DFT results

DFT (r2SCAN) run on BaMg₃Ga in P2₁/m finished: stiffness matrix element C44 = 32.9 GPa, stiffness matrix element C55 = 11.1 GPa, stiffness matrix element C66 = 25.7 GPa, stiffness matrix element C15 = -0.9 GPa, stiffness matrix element C25 = 0.9 GPa, stiffness matrix element C35 = -10.0 GPa
DFT (r2SCAN) run on YSc₃Al₄ in Pmma finished: stiffness matrix element C11 = 161 GPa, stiffness matrix element C12 = 44.3 GPa, stiffness matrix element C13 = 29.3 GPa, stiffness matrix element C22 = 114 GPa, stiffness matrix element C23 = 67.9 GPa, stiffness matrix element C33 = 129 GPa
DFT (r2SCAN) run on La₂Pd₅Zn in I4mm (remark: elastically unstable) finished: stiffness matrix element C11 = 46.2 GPa, stiffness matrix element C12 = 158 GPa, stiffness matrix element C13 = 55.0 GPa, stiffness matrix element C33 = 97.3 GPa, stiffness matrix element C44 = 12.4 GPa, stiffness matrix element C66 = 15.3 GPa
DFT (r2SCAN) run on CuMo₃S₄ in P-1 finished: stiffness matrix element C45 = 4.3 GPa, stiffness matrix element C46 = 4.7 GPa, stiffness matrix element C56 = 5.1 GPa
DFT (r2SCAN) run on NbVCu in P2₁/m finished: stiffness matrix element C46 = 4.1 GPa
r²SCAN+rVV10 run on C₁₂H₁₂N₆O₄ in P-1 finished: stiffness matrix element C11 = 16.3 GPa, stiffness matrix element C12 = 10.5 GPa, stiffness matrix element C13 = 15.7 GPa, stiffness matrix element C22 = 21.1 GPa, stiffness matrix element C23 = 10.9 GPa, stiffness matrix element C33 = 29.9 GPa
r²SCAN+rVV10 run on GeS in I4/m finished: stiffness matrix element C16 = -4.2 GPa
r²SCAN+rVV10 run on C₆H₁₅ClN₂S in P-1 finished: stiffness matrix element C45 = 0.3 GPa, stiffness matrix element C46 = 0.3 GPa, stiffness matrix element C56 = 0.2 GPa
DFT (r2SCAN) run on Sr₄Cu₃Ga in Pmm2 finished: stiffness matrix element C44 = 19.6 GPa, stiffness matrix element C55 = 18.2 GPa, stiffness matrix element C66 = 14.0 GPa
r²SCAN+rVV10 run on Cs₂B₁₂Br₁₂ in R-3 finished: stiffness matrix element C15 = 1.0 GPa
DFT (r2SCAN) run on Y₂TiAl₃ in R-3m finished: stiffness matrix element C11 = 162 GPa, stiffness matrix element C12 = 36.8 GPa, stiffness matrix element C13 = 41.6 GPa, stiffness matrix element C33 = 176 GPa, stiffness matrix element C44 = 64.0 GPa, stiffness matrix element C14 = 5.8 GPa
r²SCAN+U+rVV10 run on C₁₄H₂₆Mo₂N₃NaO₁₇ in P1 finished: stiffness matrix element C11 = 31.5 GPa, stiffness matrix element C12 = 10.2 GPa, stiffness matrix element C13 = 16.7 GPa, stiffness matrix element C22 = 37.8 GPa, stiffness matrix element C23 = 16.8 GPa, stiffness matrix element C33 = 31.3 GPa
r²SCAN+rVV10 run on MnS2 in P-3m1 finished: stiffness matrix element C11 = 143 GPa, stiffness matrix element C12 = 24.7 GPa, stiffness matrix element C13 = 13.8 GPa, stiffness matrix element C33 = 31.0 GPa, stiffness matrix element C44 = 10.0 GPa, stiffness matrix element C14 = -5.1 GPa
DFT (r2SCAN) run on K2S2O7 in C2/c finished: stiffness matrix element C44 = 11.7 GPa, stiffness matrix element C55 = 11.4 GPa, stiffness matrix element C66 = 8.9 GPa, stiffness matrix element C15 = -8.4 GPa, stiffness matrix element C25 = -6.7 GPa, stiffness matrix element C35 = -0.1 GPa
r²SCAN+rVV10 run on C11H16ClNO2 in P-1 finished: stiffness matrix element C45 = 0.0 GPa, stiffness matrix element C46 = 1.0 GPa, stiffness matrix element C56 = -0.7 GPa
DFT (r2SCAN) run on Ni₅Rh₄Ir in C2/m finished: stiffness matrix element C11 = 404 GPa, stiffness matrix element C12 = 183 GPa, stiffness matrix element C13 = 125 GPa, stiffness matrix element C22 = 349 GPa, stiffness matrix element C23 = 189 GPa, stiffness matrix element C33 = 411 GPa
DFT (r2SCAN) run on MgAu₃Al₂ in P4/mmm finished: stiffness matrix element C11 = 130 GPa, stiffness matrix element C12 = 110 GPa, stiffness matrix element C13 = 111 GPa, stiffness matrix element C33 = 135 GPa, stiffness matrix element C44 = 46.3 GPa, stiffness matrix element C66 = 37.2 GPa
r²SCAN+rVV10 run on C₁₂H₁₆AuNS in P-1 finished: stiffness matrix element C45 = -1.6 GPa, stiffness matrix element C46 = -0.8 GPa, stiffness matrix element C56 = 0.0 GPa
DFT (r2SCAN) run on InPS₄ in I-4 finished: stiffness matrix element C11 = 38.0 GPa, stiffness matrix element C12 = 5.1 GPa, stiffness matrix element C13 = 20.6 GPa, stiffness matrix element C33 = 35.1 GPa, stiffness matrix element C44 = 20.3 GPa, stiffness matrix element C66 = 12.6 GPa; vs experiment: C11 = 43.68 GPa (Brillouin scattering), C12 = 8.9 GPa (Brillouin scattering), C13 = 23.8 GPa (Brillouin scattering), C33 = 40.7 GPa (Brillouin scattering), C44 = 22.8 GPa (Brillouin scattering), C66 = 13.92 GPa (Brillouin scattering)
r²SCAN+rVV10 run on PdRh₂Te₆ in C2/m finished: stiffness matrix element C11 = 173 GPa, stiffness matrix element C12 = 60.2 GPa, stiffness matrix element C13 = 65.1 GPa, stiffness matrix element C22 = 145 GPa, stiffness matrix element C23 = 53.7 GPa, stiffness matrix element C33 = 93.1 GPa
DFT (r2SCAN) run on Ta₃Nb₄W₂ in C2/m finished: stiffness matrix element C46 = -0.9 GPa
DFT (r2SCAN) run on Na₂Cd(SO₄)₂ in C2/c finished: stiffness matrix element C46 = -0.9 GPa
r²SCAN+rVV10 run on Rb2Sc2PaS6 in C2/m finished: stiffness matrix element C44 = 19.0 GPa, stiffness matrix element C55 = 17.0 GPa, stiffness matrix element C66 = 31.7 GPa, stiffness matrix element C15 = -6.4 GPa, stiffness matrix element C25 = 8.3 GPa, stiffness matrix element C35 = 0.8 GPa
DFT (r2SCAN) run on La3GaO6 in Cmc21 finished: stiffness matrix element C44 = 46.8 GPa, stiffness matrix element C55 = 40.5 GPa, stiffness matrix element C66 = 34.5 GPa